DFT results

GeSiO4 in I-4, +0.75% biaxial strain in the (001) plane | PBE (remark: without LO-TO splitting) | highest Γ-point phonon frequency: 983 cm-1
ordered Sc0.5In0.5N in R-3m, no. 166, uniaxially strained by -3% along [0001] | PBEsol (remark: without LO-TO splitting) | highest Γ-point phonon frequency: 591 cm-1
BeO in F-43m, no. 216, (111) biaxial strain, ε = +1.6% | PBE (remark: without LO-TO splitting) | highest Γ-point phonon frequency: 689 cm-1; vs observed: unstrained BeO (bromellite, P63mc): highest zone-centre phonon 1097 cm⁻¹ (Raman)
B1 KBr | PBE (remark: without LO-TO splitting) | highest Γ-point phonon frequency: 103 cm-1; vs observed: KBr (Fm-3m): highest zone-centre phonon 115 cm⁻¹ (film, far-infrared transmission)
WRu3O8 in R-3, no. 148 | MACE-MPA-0 (machine-learned potential) (remark: without LO-TO splitting) | highest Γ-point phonon frequency: 600 cm-1
wurtzite GaP in P63mc, +1% uniaxial strain along [11-20] | GFN1-xTB (tight binding) (remark: without LO-TO splitting) | highest Γ-point phonon frequency: 313 cm-1; vs observed: unstrained GaP (zinc blende, F-43m): highest zone-centre phonon 367 cm⁻¹ (Raman spectroscopy)
CuAlI4, sheet, -0.5% biaxial strain in its plane | PBE+D3(BJ) (remark: without LO-TO splitting) | highest Γ-point phonon frequency: 304 cm-1
TaSe2, two-dimensional (2D) nanosheet, +2% in-plane biaxial strain | PET-OMat-S (machine-learned potential) (remark: without LO-TO splitting) | highest Γ-point phonon frequency: 236 cm-1
CaSO4 in F-43m, +0.5% uniaxial strain along [001] | PBEsol (remark: doubtful: differences from other cells or methods may come from unequal k-meshes, smearings or other settings; without LO-TO splitting) | highest Γ-point phonon frequency: 1082 cm-1; vs observed: unstrained CaSO4 (Cmcm): highest zone-centre phonon 1160 cm⁻¹ (Raman)
YCd3 in Fm-3m, at 4 GPa | PBEsol (remark: without LO-TO splitting) | highest Γ-point phonon frequency: 177 cm-1
HfTaSi4 in Amm2, no. 38 | PET-OMAD-S (machine-learned potential) (remark: without LO-TO splitting) | highest Γ-point phonon frequency: 446 cm-1
ordered Si0.5Sn0.5 in R-3m, no. 166 | MACE-MPA-0 (machine-learned potential) (remark: without LO-TO splitting) | highest Γ-point phonon frequency: 355 cm-1
β-BiI in C2/m, no. 12 | rVV10 (remark: without LO-TO splitting) | highest Γ-point phonon frequency: 123 cm-1; vs observed: highest zone-centre phonon 115 cm⁻¹ (polarised Raman at room temperature)
CdZnSSe in P3m1 | PBEsol (remark: without LO-TO splitting) | highest Γ-point phonon frequency: 278 cm-1
fluorite-type Al2Cu, (001) biaxial strain, ε = +1.5% | PBE (remark: without LO-TO splitting) | highest Γ-point phonon frequency: 290 cm-1
FeAg3 in Pm-3m, no. 221 | EAM (force field) (remark: not the ground state; without LO-TO splitting) | highest Γ-point phonon frequency: 205 cm-1